Calculations on WMoN2 (Pmm2) with r2SCAN yield a density of states within about 0.4 eV of the Fermi energy of 0.529 states/eV per atom. With vdW-DF-cx, we obtain for the (100) surface of MgTaNbO6 (P-421m) (7.1 Å film) an ionization energy of 7.78 eV. With r2SCAN, we obtain for Si5GeN8 (I-4) a volume of 9.8 Å³ per atom. Calculations on CsB₃H₃ (#225) with PBE+D3(BJ) yield an average high-frequency dielectric constant of 2.832, a n_avg (long-wavelength limit, mean over directions) of 1.683 and a n_e − n_o of 0.000. In the lab, Si0.5Ge0.5 (alloy, amorphous) shows an optical gap of 1.43 eV (film, hydrogenated a-Si,Ge:H, about 50 at.% Ge, magnetron sputtered, Tauc plot). Calculations on ordered Si₀.₅Ge₀.₅ (#1) with HSEsol yield a calculated largest E_g near the Fermi energy of 0.922 eV and a calculated energy separation between the highest filled and lowest empty states of 0.922 eV. Calculations on Co_{Ir} in Ru₅Ir (#155) (1 in 4) with PBEsol yield a density of states within about 0.4 eV of the Fermi energy of 0.853 states/eV per atom. When bulk SiO2 (P42/mnm) is measured, the optical gap is 8.75 eV (single crystal, 290 K, optical absorption threshold). Calculations on a (001) slab of stishovite (SiO₂) (6.7 Å film) with HSE06@PBE yield a calculated bandgap of 4.26 eV. With PBE, we obtain for a (110)-oriented thortveitite-type In₂Ge₂O₇ surface (10.6 Å film) a surface energy per unit area of 0.74 J m⁻². Experiment gives CuSbS2 (Pnma) an electron affinity of 3.43 eV (XPS). Calculations on the (100) surface of CuSbS2 (Pnma) (9.0 Å film) with PBE+D3(BJ) yield an electron affinity (EA) of 4.71 eV. In the lab, Y2Si2O7 (C2/m) shows a volume of 12.92 Å³/atom (280 K, diffraction). With PET-OMat-S+D3(BJ) (machine-learned potential), we obtain for gamma-Y₂Si₂O₇ a volume of 13.0 Å³ per atom. With PBE, we obtain for a (11-20)-oriented LiNbO3-type LiTaO₃ surface (10.4 Å film) an average nearest-neighbor distance of 1.906 angstrom, a slab thickness d between the centres of the outermost atoms of 9.834 angstrom and a shortest nearest-neighbor distance of 1.804 angstrom. With PBE, we obtain for a (110)-oriented Heusler MnCo₂Si surface (#225) (7.9 Å film) a magnetic moment per atom of 1.12 μB per atom.